DFT results

- Cu2TlGaSe4 (I-4): DFT-PBEsol formation energy -0.33 eV/atom
- Cd4Hg2STe5 (P3m1): PET-OMAD-S (machine-learned potential) bulk modulus 41 GPa
- Rb2NbF4 (I4/mmm), same cell size and shape as Cs2NbF4: DFT-PBEsol mean distance to the nearest neighbour 2.404 Å, mean distance from the Rb site to its 9 nearest neighbours 3.033 Å
- CaFAt (P4/nmm): HSE06+BSE refractive index at 589 nm with excitons 2.290
- ZrPdNiAl (F-43m): DFT-PBEsol formation energy -0.69 eV/atom
- zinc blende beryllium oxide: DFT-r2SCAN highest zone-centre vibration of the computed cell 925.5 cm⁻¹
- RbYS2 (R3m): DFT-HSE06 theoretical band gap 3.43 eV; vs experiment: RbYS2 (R-3m): band gap = 4.04 eV (doped, band edge in photoluminescence excitation)
- Pb5S4Se (R3m), same cell size and shape as Hg5S4Se: DFT-HSE06 theoretical band gap 0.53 eV
- Ta2WMoC4 (Pmm2): DFT-PBEsol bulk modulus 346 GPa
- Rb2CaCl2I2 (I4/mmm), biaxially strained by +2% in the (001) plane, cell otherwise fixed: DFT (LDA) theoretical band gap 3.90 eV
- Pt2CuAl (Cmmm): DFT-PBEsol volume 13.7 Å³/atom
- calcium pyrovanadate (Ca2V2O7) (C2/m): DFT-r2SCAN (remark: doubtful) mean electron effective mass 2.08 m_e